First-principles data

Compound & Space group & Case & Method & Remark & Result & expt. \\
\hline
ordered In$_{0.25}$Ga$_{0.75}$Se$_{0.625}$S$_{0.375}$ & P3m1, no. 156 & -0.75% equibiaxial strain in (0001) & vdW-DF-cx & - & computed smallest direct gap 0.922 eV & - \\
ordered In$_{0.25}$Ga$_{0.75}$P & R3m, no. 160 & ε_[1$\bar{1}$00] = +2.4%, uniaxial & GFN1-xTB (tight binding) & - & energy relative to the unstrained cell 3.905 meV/atom; uniaxial stress, positive in tension 2.263 GPa & - \\
CsFeS$_{2}$ & Immm, no. 71 & +3% equibiaxial strain in (001) & B3LYP & - & computed band gap 2.78 eV & - \\
Al$_{5}$InN$_{6}$ & R3, no. 146 & - & PBEsol & - & static dielectric constant 9.3 & - \\
Mo$_{4}$Si$_{10}$V & I4/mmm, no. 139 & - & PBEsol & - & lattice constant a 3.173 Å; lattice constant c 39.06 Å; density 6.045 g/cm³; mean distance to the nearest neighbour 2.566 Å; shortest distance from V to its first shell of neighbours 2.553 Å; longest distance from V to its first shell of neighbours 2.563 Å & - \\
ordered In$_{0.2}$Ga$_{0.4}$Al$_{0.4}$P & Cm, no. 8 & - & r2SCAN & doubtful & mean electron effective mass 0.36 electron masses & - \\
O$_{8}$ScTa$_{2}$Y & C2, no. 5 & - & PBE & - & formation energy -3.18 eV per atom & - \\
ordered CdZr$_{0.5}$Ti$_{0.5}$O$_{3}$ & R3, no. 146 & - & PBEsol & - & lattice constant a 5.496 Å; lattice constant c 14.19 Å; density 6.174 g/cm³; mean distance to the nearest neighbour 2.027 Å & - \\
HfS$_{8}$SnZr$_{2}$ & Cm, no. 8 & - & PBE+D3(BJ) & - & formation energy -1.36 eV per atom & - \\
ordered Sn$_{0.25}$Ge$_{0.75}$Te & C2/m, no. 12 & - & HSE06 & - & computed band gap 0.42 eV & - \\
ordered YTa$_{0.5}$Nb$_{0.5}$O$_{4}$ & P2, no. 3 & - & MACE-MPA-0 (machine-learned potential) & - & lowest optical phonon at the zone centre (negative if imaginary) 116.2 cm⁻¹ & - \\
Hg5S3Se2 & R3m & - & LDA & without LO-TO splitting & highest zone-center phonon frequency 281 cm⁻¹ & - \\
Pt3PO4F3 & R3 & - & PBE & - & volume 16.3 Å³ per atom & - \\
w-aluminum nitride & - & - & PBE+D3 & - & lowest optical phonon at the zone centre (negative if imaginary) 238.0 cm⁻¹ & - \\
AgPt$_{6}$Zn & P4/mmm, no. 123 & ε_[100] = -1%, uniaxial & PBEsol & - & lattice constant c 7.835 Å; density 18.74 g/cm³; mean distance to the nearest neighbour 2.725 Å; shortest distance from Pt to its first shell of neighbours 2.710 Å; longest distance from Pt to its first shell of neighbours 2.817 Å; mean transverse strain 0.420 % & - \\
AgCo$_{2}$Cu$_{2}$ & R$\bar{3}$m, no. 166 & +2.4% equibiaxial strain in (0001) & EAM (force field) & - & energy relative to the unstrained cell 9.505 meV/atom; mean in-plane stress, positive in tension 4.669 GPa & - \\
AlCdInO$_{4}$ & R3m, no. 160 & -0.75% equibiaxial strain in (0001) & PBEsol & - & mean electron effective mass 0.22 electron masses & - \\
Sr4ZrTi3O12 & Pmmm & - & r2SCAN & - & hole mass (harmonic mean over directions) 1.322 m_e & - \\
Ga$_{4}$N$_{6}$ScY & Cm, no. 8 & +1.2% equibiaxial strain in (001) & rev-vdW-DF2 & doubtful & hole mass (harmonic mean over directions) 2.245 m_e & - \\
Ta$_{3}$N$_{5}$ (tantalum(V) nitride) & Cmcm, no. 63 & - & PBE & - & volume 13.0 Å³ per atom & volume 12.82 Å³/atom (diffraction) \\
GeMgSb$_{2}$Zn & P$\bar{6}$m2, no. 187 & - & WC & - & computed band gap 0.00 eV & - \\
ordered In$_{0.5}$Ga$_{0.25}$Al$_{0.25}$N & Pm, no. 6 & ε_[010] = -1%, uniaxial & r2SCAN & - & mean electron effective mass 0.14 electron masses & - \\
SnSiO4 & C2221 & +2.4% uniaxial strain along [100], other dimensions held & PBE & - & static dielectric constant 5.3 & - \\
Cs$_{2}$F$_{6}$Pd & Fm$\bar{3}$m, no. 225 & ε_[111] = -1%, uniaxial & HSE06@PBE & - & computed smallest direct gap 4.585 eV & - \\
HfTe$_{2}$ (hafnium ditelluride) & P$\bar{3}$m1, no. 164 & ε_[1$\bar{1}$00] = -3%, uniaxial & optB88-vdW & without LO-TO splitting & highest zone-center phonon frequency 176 cm⁻¹ & - \\
C$_{2}$K$_{2}$Pt & P$\bar{3}$m1, no. 164 & - & GLLB-SC & doubtful: the differences between the cells may be largely numerical noise or rounding & mean electron effective mass 0.36 electron masses & - \\
alpha-cristobalite silica & P4$_{1}$2$_{1}$2, no. 92 & - & r2SCAN & - & volume 14.4 Å³ per atom & volume 14.40 Å³/atom (338 K, diffraction) \\
CuBr$_{2}$ (copper(II) bromide) & P$\bar{3}$m1, no. 164 & - & rev-vdW-DF2 & - & net magnetic moment 0.33 μB per atom & - \\
Rb2S & P63/mmc & on the lattice of K2S & GW (G₀W₀@LDA) & - & computed smallest direct gap 4.541 eV & - \\
Fe2CoNiB4 & Pm & - & PBE & - & lattice constant a 3.973 Å; lattice constant b 2.984 Å; lattice constant c 5.321 Å; density 7.176 g/cm³; mean distance to the nearest neighbour 1.960 Å; β of the conventional cell 90.93 ° & - \\
F$_{4}$MgNa$_{2}$ & I4/mmm, no. 139 & - & PBEsol & without LO-TO splitting & highest zone-center phonon frequency 586 cm⁻¹ & - \\
BaF$_{4}$Fe & Cmc2$_{1}$, no. 36 & - & PBE+U & - & computed gap between filled and empty bands at the mesh's k-points, which can be wider than the band gap (0 if under 0.1 eV) 3.71 eV & - \\